First-principles data

With BEEF-vdW, we obtain for Hf (Fm-3m) a volume per atom of 22.5 Å^3/atom. As measured, Hf (P63/mmc) has a volume of 22.38 Å³/atom (diffraction).

Calculations on C11H20N2O3 (P1) (pressure: 4 GPa) with r2SCAN+D3(BJ) yield a volume per atom of 6.9 Å^3/atom. In experiments on C11H20N2O3 (P1) at ambient pressure, the volume is 8.64 Å³/atom (298 K, diffraction).

Calculations on V4N (Pm-3m) ((110) biaxial strain, ε = -0.5%) with r²SCAN yield a volume per atom of 12.0 Å^3/atom.

Calculations on InAl3As3P (Amm2) with HSE yield a theoretical lowest direct bandgap of 1.837 eV and a median of the energy distribution of optical transitions of 5.215 eV.

With PET-OMat-S (machine-learned potential), we obtain for Ti4Fe5Ga (P4/mmm) (remark: without LO-TO splitting) a top zone-centre optical mode of 372 1/cm.

Calculations on La2Sb (I4/mmm) (+2.4% biaxial strain in the (001) plane) with r²SCAN yield an ε_⊥ (normal to the (001) plane) of -1.492 %.

With DFT-LDA, we obtain for NbSn (I4/mmm) a theoretical bandgap of 0.00 eV.

With HSE, we obtain for Cu3AgAl3 (R3) (remark: doubtful: it includes the strain energy of another functional's geometry) a relative energy taking the P1 atomic ordering with 50% unlike-species pairs as zero of 9.454 meV atom⁻¹.

With PBE+U, we obtain for Eu2Ni5Zn5 (Pmmm) a magnetic moment of 1.18 μB per atom.

With PET-MAD-S 1.6 (machine-learned potential), we obtain for Cd2Al3GaSe8 (C2) a Hill-averaged shear modulus G_H of 21.32 GPa, a Hill-averaged Young's modulus of 53.79 GPa, a ν_H of 0.261, a v_L (polycrystal) of 3.793 km/s, a v_t (polycrystal) of 2.156 km/s and a Debye temperature Θ_D from the average sound velocity of 240.8 K.

Calculations on copper(II) chloride (P21/c) with optPBE-vdW yield a compression modulus of 21 GPa.

Calculations on Zn4SSe2Te (I-42m) with GGA-PBEsol yield a CBM effective mass of 0.10 mₑ.

With HSE, we obtain for TaNb2Ni2Al7 (Cm) (uniaxially strained by +1.5% along [010]) a theoretical bandgap of 0.00 eV.

With HSE, we obtain for Ag2Li2TiS4 (I-42m) a theoretical bandgap of 2.95 eV.

Calculations on C11H7AuIN (P-1) (pressure: 8 GPa) with HSE06+D3(BJ) yield a theoretical lowest direct bandgap of 2.775 eV.

With mBEEF, we obtain for Pt2Ni3Si4 (P3m1) a volume per atom of 13.6 Å^3/atom.

With HSE, we obtain for NaBrF2 (R-3m) (at 15 GPa) a CBM effective mass of 0.69 mₑ.

Calculations on GaSbO4 (Pnc2) with GGA-PBEsol (remark: doubtful: two programs disagree under PBEsol; without LO-TO splitting) yield a top zone-centre optical mode of 758 1/cm.

With r²SCAN, we obtain for LaYAg3Zn (Cm) (+2% biaxial strain in the (100) plane) a volume per atom of 22.9 Å^3/atom.

Calculations on fct CoPt with WC yield a magnetic moment of 1.14 μB per atom. Experiment gives it a net moment of 1.2 μB/atom.

With r²SCAN, we obtain for MgCd2Zn2O5 (I-4m2) ((001) biaxial strain, ε = -0.8%) a median of the energy distribution of optical transitions of 6.339 eV, an energy relative to the unstrained structure of 0.443 meV atom⁻¹ and a half-trace of the in-plane stress tensor (compression negative) of -0.625 GPa.

With DFT-LDA, we obtain for HfTaSnS6 (P3m1) a density of states within about 0.2 eV of the Fermi energy of 0.256 states/eV per atom.

With GGA-PBEsol, we obtain for LaPtPb2Si (I4mm) (uniaxially strained by +2.4% along [110]) a density of states within about 0.2 eV of the Fermi energy of 0.315 states/eV per atom, an energy relative to the unstrained structure of 2.967 meV atom⁻¹ and an axial stress under uniaxial loading (tensile positive) of 1.508 GPa.

With vdW-DF-cx, we obtain for Mg2AgAlTe4 (I-42m) (-1.5% biaxial strain in the (100) plane, other dimensions held) an orientationally averaged effective hole mass (harmonic average) of 0.419 mₑ.

Calculations on TiAu2 (I4/mmm) (-1.5% biaxial strain in the (110) plane) with AM05 (remark: doubtful: the smearing may have much effect on the result) yield a density of states within about 0.2 eV of the Fermi energy of 0.707 states/eV per atom and a maximum site-projected spin moment of 0.047 μB.

Calculations on Cs2CeBr6 (P-3m1) (keeping the Cs2CeCl6 lattice) with r²SCAN yield a single-crystal elastic constant C33 of 49.17 GPa, a single-crystal elastic constant C44 of 11.15 GPa, a ν_H of 0.316, a v_L (polycrystal) of 3.075 km/s, a v_t (polycrystal) of 1.594 km/s and a Debye temperature Θ_D from the average sound velocity of 165.6 K.

With GGA-PBEsol, we obtain for palmierite-type strontium orthovanadate (uniaxially strained by +1.5% along [1-100]) a volume per atom of 13.9 Å^3/atom. In experiments on unstrained Sr3V2O8 (R-3m), the volume is 14.10 Å³/atom (diffraction).

Calculations on Ni9InSn2 (P4/mmm) with r²SCAN yield a magnetic moment of 0.10 μB per atom.

With MACE-MPA-0 (machine-learned potential), we obtain for Mn5V3 (Cmmm) a compression modulus of 198 GPa.

With r²SCAN, we obtain for Li2GeTe3 (Imm2) a volume per atom of 30.3 Å^3/atom.

Calculations on Mn3Fe3PtCo (P4mm) ((001) biaxial strain, ε = +0.75%) with GGA-PBEsol (remark: doubtful) yield a density of states within about 0.2 eV of the Fermi energy of 1.196 states/eV per atom, a near-E_F spin polarization of 4.06 %, a maximum site-projected spin moment of 1.926 μB, an energy relative to the unstrained structure of 1.218 meV atom⁻¹ and a half-trace of the in-plane stress tensor (compression negative) of 2.492 GPa.

With PET-OMat-S (machine-learned potential), we obtain for Ti3Mo5 (P4/mmm) (-2.4% biaxial strain in the (110) plane) a volume per atom of 15.6 Å^3/atom.